Calculated properties

1. orthorhombic Pt$_{3}$K$_{2}$Te$_{4}$ [Fmmm, #69]: PBEsol mean atomic volume 29.3 Å3/atom
2. In2Ga3Al2As7 [R3m]: r2SCAN mean atomic volume 24.4 Å3/atom
3. HgZn2SSe2 [Imm2]: Stillinger-Weber (force field) mean atomic volume 23.5 Å3/atom
4. L12 CrPt3 [Pm-3m], +1.5% biaxial strain in the (001) plane: HSE06 mean atomic volume 14.9 Å3/atom; vs experimental value: unstrained CrPt3 (Pm-3m): volume = 14.52 Å³/atom (diffraction)
5. tetragonal Ni$_{2}$PtFe [P4/mmm, #123]: SevenNet-0 (machine-learned potential) mean atomic volume 12.4 Å3/atom
6. rhombohedral CIN [R3m, #160], at 4 GPa: vdW-DF2 mean atomic volume 21.8 Å3/atom
7. orthorhombic GaIn$_{3}$As$_{4}$ [Pmm2, #25]: HSE06 mean atomic volume 27.0 Å3/atom
8. rhombohedral Bi$_{2}$CdK$_{4}$ [R$\bar{3}$m, #166]: PBEsol mean atomic volume 45.7 Å3/atom
9. hexagonal Zn$_{2}$Ti$_{6}$C [P$\bar{6}$2m, #189]: HSE12s mean atomic volume 14.7 Å3/atom
10. tetragonal Al$_{2}$AgNaS$_{4}$ [I$\bar{4}$, #82], (001)-plane biaxial strain: -1%: HISS mean atomic volume 21.8 Å3/atom
11. orthorhombic InPdTi [Cmcm, #63]: PBEsol mean atomic volume 16.9 Å3/atom
12. FeSi-type RuSi [P213], -3% uniaxial strain along [001]: CHGNet 0.3.0 (machine-learned potential) mean atomic volume 13.1 Å3/atom
13. CsRbLi₄BiSb [Pmm2, no. 25]: PBEsol+D3 mean atomic volume 29.9 Å3/atom
14. monoclinic In$_{2}$ScYN$_{4}$ [C2/m, #12], (001)-plane biaxial strain: +2.4%: r2SCAN mean atomic volume 13.2 Å3/atom
15. trigonal AlSiO$_{3}$ [P$\bar{3}$1m, #162]: MS-PBEl mean atomic volume 10.9 Å3/atom
16. tetragonal Al$_{8}$CuTi$_{2}$ [P4/mmm, #123]: vdW-DF3-opt2 mean atomic volume 15.6 Å3/atom
17. WNi2 [P6/mmm]: LDA mean atomic volume 11.7 Å3/atom
18. hexagonal NbYN$_{2}$ [P6$_{3}$/mmc, #194], (0001)-plane biaxial strain: +3%: PET-OMAD-S (machine-learned potential) mean atomic volume 12.5 Å3/atom
19. cubic RhAgZnH$_{6}$ [F$\bar{4}$3m, #216]: MS2 mean atomic volume 8.1 Å3/atom
20. tetragonal AuPt$_{5}$ [P4/mmm, #123]: EAM (force field) mean atomic volume 16.0 Å3/atom
21. orthorhombic Al$_{4}$CuPdY$_{2}$ [Amm2, #38]: r2SCAN+SOC mean atomic volume 18.5 Å3/atom
22. orthorhombic Al$_{2}$ScN$_{3}$ [Immm, #71]: PBEsol mean atomic volume 9.3 Å3/atom
23. Heusler FeCo2Ge [Fm-3m], +1.6% uniaxial strain along [111]: MACE-MPA-0 (machine-learned potential) mean atomic volume 11.9 Å3/atom
24. orthorhombic Au$_{2}$Na$_{4}$PAs [Amm2, #38]: HISS mean atomic volume 22.3 Å3/atom
25. Sn₂SSeTe₂ [P3m1], (0001) in-plane biaxial strain of -1%: r2SCAN+D3(BJ) mean atomic volume 27.8 Å3/atom
26. 4H-tin disulfide: rev-vdW-DF2 mean atomic volume 23.1 Å3/atom
27. TaB2 [P63/mmc]: HISS mean atomic volume 9.6 Å3/atom; vs experimental value: TaB2 (P6/mmm): volume = 8.98 Å³/atom (diffraction)
28. vulcanite CuTe [Pmmn]: LDA mean atomic volume 21.1 Å3/atom; vs experimental value: volume = 22.45 Å³/atom (diffraction)
29. Li2TlGaS4 [I-4]: r2SCAN mean atomic volume 21.8 Å3/atom
30. chalcopyrite SnMgP$_{2}$, uniaxial strain ε = +2.4% along [110]: r2SCAN mean atomic volume 25.2 Å3/atom
31. monoclinic TiLa$_{2}$CaO$_{6}$ [C2/m, #12]: HSE06 mean atomic volume 13.5 Å3/atom
32. orthorhombic platinum silicide [Pnma, #62]: r2SCAN mean atomic volume 15.1 Å3/atom; vs experimental value: volume = 14.79 Å³/atom (diffraction)